According to vdW-DF2, the neutral V_Ga defect in GaNbTiC (P6_3mc) (32-atom cell) has an electronic density of states near the Fermi level (within about 0.4 eV) of 0.444 states/eV per atom.

At the DFT-PBEsol level, a neutral Zn vacancy (site 2 of 5) in Mg2CdZn5O8 (P3m1) (64-atom cell, from the pure elements) shows an E_f of 5.7 eV.

At the r²SCAN+SOC level, the B_C defect (next to 3 Nb and 3 Ta) in TaNb2VC4 (R-3m) (1 in 16) shows a ΔE_sub of 0.1 eV.

At the hybrid DFT (HSE06) level, a (10-11)-oriented surface of Ga8ZnNi6 (R-3) (11.1 Å film) shows a calculated band gap of 0.0 eV.

According to PET-OMAD-S+D3(BJ) (machine-learned potential), the Mg_Ga defect (site 1 of 2) in GaB2P3 (P3m1) (1 in 8) has a ΔE_sub of 0.2 eV.

According to PET-OMAD-S (machine-learned potential), W5Al6 (Cmmm) has a volume of 15 Å^3/atom.

According to DFT-PBEsol, a (010)-oriented surface of AlGaAsSb (Pmm2) (18.8 Å film) has an electron affinity χ of 4.2 eV.

According to DFT (r2SCAN), Sc substituting for Hf in Hf2Fe3Al (P63/mmc) (1 in 12) has an electronic density of states near the Fermi level (within about 0.4 eV) of 0.628 states/eV per atom, a spin polarization near EF of -15.46 %, a total spin moment per cell of 24.45 μB and a largest atomic spin magnetic moment of 2.118 μB.

At the hybrid DFT (HSE06) level, Nb substituting for Si in beta-Y2Si2O7 (C2/m) (1 in 6) shows a ΔE_sub of 2.5 eV.

At the hybrid DFT (HSE06) level, the (110) surface of Y2NiZn (Fm-3m) (7.3 Å film) shows a calculated band gap of 0.0 eV.

According to PET-MAD-S 1.6 (machine-learned potential), the neutral V_Sb defect (site 5 of 5) in In6AsSb5 (C2) (36-atom cell, from the pure elements) has an E_f of 2.5 eV.

At the mBEEF level, the neutral C_i defect in Cu8AgNiPt2 (P2/m) (24-atom cell) shows an electronic density of states near the Fermi level (within about 0.4 eV) of 0.317 states/eV per atom.

At the HSEsol level, a (010)-oriented surface of Cd2P3I (C2/c) (4.6 Å film) shows a calculated band gap of 0.9 eV. As measured, bulk Cd2P3I (C2/c) has a band gap of 1.74 eV (powder).

At the HSE03 level, a (100)-oriented surface of AlCd2AgS4 (I-42m) (8.6 Å film) shows an electron affinity χ of 4.6 eV.

According to DFT-PBEsol, the Ag_Si defect in orthorhombic PtSi (Pnma) (1 in 16) has an electronic density of states near the Fermi level (within about 0.4 eV) of 0.218 states/eV per atom.

At the hybrid DFT (HSE06) level, Ag2CaGeS4 (I222) shows a calculated min. direct gap of 1.745 eV.

At the HSE06+D3(BJ) level, As substituting for S (site 2 of 3) in Zr2S3Te (C2/m) (1 in 18) shows a calculated electronic gap between occupied and empty levels of 0.000 eV.

At the PBEsol+SOC level, NpSi2 (C2/c) shows an electronic density of states near the Fermi level (within about 0.4 eV) of 1.601 states/eV per atom, a largest atomic spin magnetic moment of 2.945 μB and a max. abs. orbital moment on a single atom of 2.647 μB.

According to HSE12s, a (100)-oriented surface of HgC4N2H4Br2 (C2/m) (17.9 Å film) has a valence band maximum below the vacuum level of 6.6 eV.

At the DFT-PBEsol level, the Cl_F defect in Y2SrF8 (P4/mmm) (1 in 24) shows a ΔE_sub of 2.6 eV.

According to DFT (r2SCAN), a (010)-oriented surface of FeUSi (Pnma) (7.7 Å film) has a work function φ of 4.2 eV.

According to DFT (r2SCAN), the neutral V_Cs defect in Sn2BaCs2Te4 (C2/m) (27-atom cell) has an average outward relaxation of the first-neighbor shell around the defect of -0.053 Å and a maximum atomic displacement in the host lattice of 0.242 Å.

At the rVV10 level, a two-dimensional (2D) nanosheet of SnTeS4 (C2/m) (3 layers) shows a calculated min. direct gap of 0.872 eV.

According to HSE12s, a (100)-oriented surface of PtIr8 (I4/mmm) (16.3 Å film) has a calculated band gap of 0.0 eV.